According to DFT-LDA, ScGe2SbTe5 (space group P3m1) (+1.6% uniaxial strain along [1-100]) has a calculated E_gap of 0.35 eV.
At the GLLB-SC level, argutite (GeO2) (uniaxially strained by -1.6% along [100]) shows a m_h* (harmonic average over directions) of 1.595 m0.
According to PBE+D3(BJ), trigonal Mo2S3Se (space group #164) (biaxially strained by +3% in the (0001) plane, cell otherwise fixed) has a conduction-band effective mass of 0.58 m0.
According to GGA-PBE, SrCaMn2O6 (space group P4/mmm) (remark: not the ground state) has a net magnetic moment μ of 0.60 Bohr magnetons per atom.
At the DFT-LDA level, rhombohedral Al3Ni2 (space group #166) (+3% isotropic strain within the (11-20) plane) shows a density of states within about 0.2 eV of the Fermi energy of 0.654 states/eV per atom.
At the DFT-LDA level, Mn2Fe2N (space group Cmmm) (-0.75% uniaxial strain along [001]) shows a net magnetic moment μ of 1.67 Bohr magnetons per atom.
At the SevenNet-l3i5 (machine-learned potential) level, Ruddlesden–Popper Li2SrTa2O7 (space group #139) (remark: without LO-TO splitting) shows a highest optical phonon frequency at Γ of 763 1/cm.
According to GGA-PBEsol, Y2GaAlN4 (space group P2/m) (on the lattice of Y2ScAlN4) has a lowest optical phonon frequency at Γ (imaginary shown as negative) of -42.24 1/cm.
At the PET-OMAD-S (machine-learned potential) level, tetragonal LuY2O4Cl (space group #123) (at 9 GPa) shows an average volume per atom of 14.4 Å3/atom.
According to DFT-LDA, orthorhombic TiPdAlAs (space group #31) (uniaxially strained by +1.6% along [010]) has a density of states within about 0.2 eV of the Fermi energy of 0.663 states/eV per atom.
At the TPSS level, a sheet of In5GaSe6 (+4.8% biaxial strain in its plane) shows an EA of 4.97 eV.
At the DFT-LDA level, BaPbZr2O6 (space group Pmm2) (+3% uniaxial strain along [001]) shows an average lateral strain of -0.820 %.
At the r²SCAN level, MnTiO2Br2 (space group Pmm2) (+2% uniaxial strain along [100]) shows a net magnetic moment μ of 0.83 Bohr magnetons per atom.
At the revTPSS level, cubic Pt (space group #225) (at 3 GPa) shows an average volume per atom of 14.9 Å3/atom. In the lab, Pt (Fm-3m) at ambient pressure shows a volume of 15.09 Å³/atom (diffraction).
According to PW91, cubic In3GaP4 (space group #215) (-1% isotropic strain within the (001) plane) has a m_h* (harmonic average over directions) of 0.160 m0.
According to r²SCAN, PdAl (space group R-3m) (on the lattice of AuAl) has a bulk modulus of 73 GPa.